LaOBr (No. 129) by r2SCAN+rVV10 => formation energy from the elements -3.3 eV/atom
Nb6SnC2P3 (P-6m2) by r²SCAN => formation energy from the elements -0.8 eV/atom
YU₂C₃ (No. 139), spin polarisation off by r²SCAN => formation energy from the elements -0.3 eV/atom
KY₄CoNi₂C₉ (No. 31) by r²SCAN => formation energy from the elements -0.3 eV/atom
Ta7Pb2C6 (P-3m1) by r²SCAN => formation energy from the elements -0.5 eV/atom
Ga7AlSb8 (F-43m) by r2SCAN+rVV10 => formation energy from the elements -0.2 eV/atom
Sc₂Mg₂Pt (No. 139) by r²SCAN => formation energy from the elements -0.6 eV/atom
Hf₃N₂ (No. 71) by r2SCAN+rVV10 => formation energy from the elements -1.6 eV/atom
Sc₅HfN₅ (No. 12) by r²SCAN => formation energy from the elements -2.0 eV/atom
Ni (Fm-3m), no spin by r²SCAN => formation energy from the elements 0.1 eV/atom
Nb₃SnP₂ (No. 187) by r²SCAN => formation energy from the elements -0.7 eV/atom
Mg₂TiO₄ (No. 65) by r²SCAN => formation energy from the elements -3.1 eV/atom [experimental value: Mg2TiO4 (alloy, Fd-3m): formation enthalpy = -2163 kJ/mol (298 K, quoted from thermochemical tables)]
YPa2C3 (I41/amd) by r²SCAN => formation energy from the elements -0.6 eV/atom
GaAs by r²SCAN => formation energy from the elements -0.5 eV/atom [experimental value: formation enthalpy = -71 kJ/mol (298 K)]
Sc₃InO (No. 221) by r²SCAN => formation energy from the elements -1.6 eV/atom
La₂O₂Br (No. 139) by r2SCAN+rVV10 => formation energy from the elements -3.2 eV/atom
orthorhombic BeSiN₂ by r2SCAN+rVV10 => formation energy from the elements -1.5 eV/atom
Nb₂IrBe₂ (No. 71) by GGA-PBEsol => formation energy from the elements -0.4 eV/atom
Cd₃InNS₃ (No. 31) by r2SCAN+rVV10 => formation energy from the elements -0.5 eV/atom
HfZr₂O₃ (No. 190) by r²SCAN => formation energy from the elements -2.9 eV/atom
Li2ZnBe3B2O8 (P-4) by r²SCAN => formation energy from the elements -2.5 eV/atom
NbV2W7 (P2/m) by r²SCAN => formation energy from the elements -0.1 eV/atom
Ga₄Ti₃O₁₂ (No. 12) by r²SCAN => formation energy from the elements -2.7 eV/atom
Ti₄Ni₂O (No. 160) by r²SCAN => formation energy from the elements -1.1 eV/atom
YBiHf2O8 (Fmm2) by r²SCAN => formation energy from the elements -3.0 eV/atom
Mn3Fe2CoNi3 (P4mm) by r²SCAN => formation energy from the elements -0.2 eV/atom
TiNi₅Al₂ (No. 65) by r²SCAN => formation energy from the elements -0.5 eV/atom
MgAl₂Te₄ (No. 227) by r2SCAN+rVV10 => formation energy from the elements -0.6 eV/atom
ZnInNS (No. 29) by r²SCAN => formation energy from the elements -0.5 eV/atom
TiRh3IrAl (P4/mmm) by r²SCAN => formation energy from the elements -0.8 eV/atom
Sc₄Bi₃Te (No. 65) by r2SCAN+rVV10 => formation energy from the elements -1.0 eV/atom
Pd5InTe2 (I4/mmm) by r²SCAN => formation energy from the elements -0.5 eV/atom